Simulation summary

Compound  Symmetry  Case  Method  Volume per atom [A^3/atom]  measured
InBNP  P3m1  -  vdW-DF-cx  13.8  -
TiMo₃C₄  Cmmm  -  r2SCAN meta-GGA  10.3  -
Mg3ZnS3Te  Pm  -  r2SCAN+rVV10  24.0  -
Zn₂CaSr₃N₃Cl₃  Cm  -  r2SCAN meta-GGA  19.5  -
Al₂Ga₂B₂Sb₃P₃  C2  -  DFT-LDA  20.2  -
Zn₂KBS₃Cl₂  R32  -  DFT (PBEsol)  23.7  -
SrBaTeBr₂  P2/m  -  HSE06+D3(BJ)  37.3  -
WCdS₄  I4₁/a  -  mBEEF  29.0  -
MoNiO₃  R-3  -1% biaxial strain parallel to (0001)  r2SCAN+rVV10  10.0  -
B₄N₃P  Pm  -  DFT (PBEsol)  7.3  -
SnSiO₄  Cmmm  -  r2SCAN-L  9.9  -
MoPbO2  C2/m  -  rVV10  16.4  -
PbCsBr₃  I4/mcm  -  r2SCAN meta-GGA  40.7  PbCsBr3 (Pnma): volume 39.66 Å³/atom (293 K, diffraction)
Hf₃Te  Pm-3m  -  r2SCAN+SOC  21.2  -
GaB2P2Sb  P3m1  -  DFT-LDA  16.1  -
Nb10SnPb  C2/m  -  DFT-LDA  17.9  -
GaMn₂Y₂  Cmmm  -  HSE06 hybrid DFT  19.4  -
In2Si2S3O3  P1  -  HSE06 hybrid DFT  17.2  -
wurtzite BAs  -  at p = 16 GPa  PET-OMAD-S+D3(BJ) (machine-learned potential)  12.1  BAs (F-43m) at ambient pressure: volume 13.63 Å³/atom (diffraction)
YNaSeTe  I2₁2₁2₁  +0.8% biaxial strain parallel to (001)  r2SCAN meta-GGA  33.7  -
B₂PAs  Pmc2₁  +2.4% biaxial strain parallel to (001)  HSE06 hybrid DFT  13.1  -
Ga₃CuSc₂  P3m1  -  vdW-DF2  18.9  -
MgCN2  R-3m  -1.6% uniaxial strain along [11-20]  PET-MAD-S 1.6 (machine-learned potential)  10.8  -
Ru₂SrO₆  P-31m  -0.8% biaxial strain parallel to (10-10)  r2SCAN meta-GGA  13.5  -
Al₂Sc₃N₅  R-3m  +1% biaxial strain parallel to (0001)  DFT (PBEsol)  10.2  -
Mo₂PtNbSe₈  Pmm2  -  rVV10  22.0  -
CuAg₂PS₄  I-4  -  PET-OMAD-S (machine-learned potential)  19.2  -
InAl₂P₃  P6₃22  -  TM  17.4  -
InAsO₄  Cmcm  -  AM05  13.4  -
3R-MoSe₂  R3m  +2.4% biaxial strain parallel to (0001)  r2SCAN+D3(BJ)  21.1  -
HfAs  P4/nmm  -  AM05  19.2  -
Li2Mg2TlGaO6  C2  -0.75% biaxial strain in the (001) plane  MACE-MPA-0 (machine-learned potential)  10.2  -